{"formula": "Zn4Ni3Lu12", "sg": "R3, No. 146", "xc": "the learned potential PET-OMATPES, at its own relaxed structure and not DFT's", "MLIP-relaxed volume [A^3/atom]": 22.55, "ML-potential energy of formation for structures optimised with the same potential [eV per atom]": -0.280, "energy relative to competing phases from a machine-learning potential at its own optimized geometries [meV atom⁻¹]": 73}
{"formula": "Tl2PtI5", "sg": "P-1", "xc": "the learned potential PET-MAD, at its own relaxed structure and not DFT's", "MLIP-relaxed volume [A^3/atom]": 40.75, "ML-potential energy of formation for structures optimised with the same potential [eV per atom]": -0.475, "energy relative to competing phases from a machine-learning potential at its own optimized geometries [meV atom⁻¹]": 26}
{"formula": "Ti2Sc2B5C", "sg": "P-3m1, No. 164", "xc": "the learned potential PET-MAD, at its own relaxed structure and not DFT's", "MLIP-relaxed volume [A^3/atom]": 10.31, "ML-potential energy of formation for structures optimised with the same potential [eV per atom]": -0.970, "energy relative to competing phases from a machine-learning potential at its own optimized geometries [meV atom⁻¹]": 15}
{"formula": "CuMoO4 (copper molybdate)", "sg": "P4/n, No. 85", "xc": "the learned potential PET-MAD, at its own relaxed structure and not DFT's", "MLIP-relaxed volume [A^3/atom]": 15.75, "ML-potential energy of formation for structures optimised with the same potential [eV per atom]": -1.524, "energy relative to competing phases from a machine-learning potential at its own optimized geometries [meV atom⁻¹]": 87, "lab value": "CuMoO4 (P-1): volume = 12.68 Å³/atom (diffraction), formation enthalpy = -225 kcal/mol, or -1.63 eV/atom (298 K)"}
{"formula": "TiMgSrO4", "sg": "Pnma, No. 62", "xc": "the learned potential PET-MAD, at its own relaxed structure and not DFT's", "MLIP-relaxed volume [A^3/atom]": 12.59, "ML-potential energy of formation for structures optimised with the same potential [eV per atom]": -3.142, "energy relative to competing phases from a machine-learning potential at its own optimized geometries [meV atom⁻¹]": 193}
{"formula": "MoMn2F7", "sg": "P1, No. 1", "xc": "the learned potential PET-OMATPES, at its own relaxed structure and not DFT's", "MLIP-relaxed volume [A^3/atom]": 15.14, "ML-potential energy of formation for structures optimised with the same potential [eV per atom]": -2.714, "energy relative to competing phases from a machine-learning potential at its own optimized geometries [meV atom⁻¹]": 78}
{"formula": "PbSnAsP", "sg": "P4/nmm", "xc": "the learned potential PET-MAD, at its own relaxed structure and not DFT's", "MLIP-relaxed volume [A^3/atom]": 24.46, "ML-potential energy of formation for structures optimised with the same potential [eV per atom]": 0.045, "energy relative to competing phases from a machine-learning potential at its own optimized geometries [meV atom⁻¹]": 122}
{"formula": "Ni3SrSb2", "sg": "P6/mmm, No. 191", "xc": "the learned potential PET-OMATPES, at its own relaxed structure and not DFT's", "MLIP-relaxed volume [A^3/atom]": 18.97, "ML-potential energy of formation for structures optimised with the same potential [eV per atom]": -0.282, "energy relative to competing phases from a machine-learning potential at its own optimized geometries [meV atom⁻¹]": 197}
{"formula": "Fe3YN3", "sg": "P63/mmc, No. 194", "xc": "the learned potential PET-OMATPES, at its own relaxed structure and not DFT's", "MLIP-relaxed volume [A^3/atom]": 11.84, "ML-potential energy of formation for structures optimised with the same potential [eV per atom]": -0.413, "energy relative to competing phases from a machine-learning potential at its own optimized geometries [meV atom⁻¹]": 192}
{"formula": "Cu2CsO4", "sg": "Fmmm, No. 69", "xc": "the learned potential PET-MAD, at its own relaxed structure and not DFT's", "MLIP-relaxed volume [A^3/atom]": 19.37, "ML-potential energy of formation for structures optimised with the same potential [eV per atom]": -0.743, "energy relative to competing phases from a machine-learning potential at its own optimized geometries [meV atom⁻¹]": 142}
{"formula": "OsMgAs2O6", "sg": "P312, No. 149", "xc": "the learned potential PET-MAD, at its own relaxed structure and not DFT's", "MLIP-relaxed volume [A^3/atom]": 17.94, "ML-potential energy of formation for structures optimised with the same potential [eV per atom]": -1.454, "energy relative to competing phases from a machine-learning potential at its own optimized geometries [meV atom⁻¹]": 148}
{"formula": "Sn4Co2La3Sb3", "sg": "Cmmm, No. 65", "xc": "the learned potential PET-OMATPES, at its own relaxed structure and not DFT's", "MLIP-relaxed volume [A^3/atom]": 25.19, "ML-potential energy of formation for structures optimised with the same potential [eV per atom]": -0.628, "energy relative to competing phases from a machine-learning potential at its own optimized geometries [meV atom⁻¹]": 137}
{"formula": "Rb2Fe3B2O8", "sg": "P321", "xc": "the learned potential PET-OMATPES, at its own relaxed structure and not DFT's", "MLIP-relaxed volume [A^3/atom]": 13.99, "ML-potential energy of formation for structures optimised with the same potential [eV per atom]": -1.956, "energy relative to competing phases from a machine-learning potential at its own optimized geometries [meV atom⁻¹]": 62}
{"formula": "La3SbO4Cl", "sg": "R3m, No. 160", "xc": "the learned potential PET-MAD, at its own relaxed structure and not DFT's", "MLIP-relaxed volume [A^3/atom]": 20.99, "ML-potential energy of formation for structures optimised with the same potential [eV per atom]": -3.171, "energy relative to competing phases from a machine-learning potential at its own optimized geometries [meV atom⁻¹]": 52}
{"formula": "AlSbTe3", "sg": "R3m", "xc": "the learned potential PET-MAD, at its own relaxed structure and not DFT's", "MLIP-relaxed volume [A^3/atom]": 34.22, "ML-potential energy of formation for structures optimised with the same potential [eV per atom]": -0.311, "energy relative to competing phases from a machine-learning potential at its own optimized geometries [meV atom⁻¹]": 54}
{"formula": "U2GdO6F", "sg": "Aem2, No. 39", "xc": "the learned potential PET-OMATPES, at its own relaxed structure and not DFT's", "MLIP-relaxed volume [A^3/atom]": 12.30, "ML-potential energy of formation for structures optimised with the same potential [eV per atom]": -3.697, "energy relative to competing phases from a machine-learning potential at its own optimized geometries [meV atom⁻¹]": 55}